Simulation summary

crystal, space group, case, theory, remark, result, lab value
Sn4CuAu2Co, #10, "substitutional platinum on the copper site (Pt_Cu), 1 out of 4", PBEsol, -, ΔE_sub -0.98 eV, -
RuZr5, #12, "substitutional titanium on the zirconium site (Ti_Zr) (13-fold site), 1 out of 30", r2SCAN, -, density of states N(E) averaged over approximately E_F ± 0.4 eV 1.089 states/eV per atom, -
Fr3As, #194, -, HISS, -, theoretical band gap 0.00 eV, -
Ga3AlP2Sb2, R3m, "Zn substituting for Ga (site 1 of 3), 1 in 12", PBEsol, -, ΔE_sub 0.06 eV, -
SrAuP, P63/mmc, "(11-20) surface, 6.5 Å film", mTASK, -, electron affinity χ 2.58 eV, -
CaTi2O4-type Al2MgO4, -, "substitutional hydrogen on the oxygen site (H_O) (next to 4 Al), 1 out of 40", SCAN+rVV10, doubtful: it includes the strain energy of another functional's geometry, ΔE_sub 8.19 eV, -
SrLi2GeS4, #121, -, PET-OMAD-S (machine-learned potential), -, average volume per atom 20.4 A^3/atom, "volume = 20.73 Å³/atom (293 K, diffraction)"
ordered Cs2Te2.5Se0.5, #8, -, r2SCAN, -, crystal density 4.462 g/cm^3; mean nearest-neighbour distance 3.127 angstrom; unit-cell parameter a 12.46 angstrom; lattice parameter b 8.600 angstrom; lattice constant c 8.672 angstrom; β (conventional cell) 90.92 °, -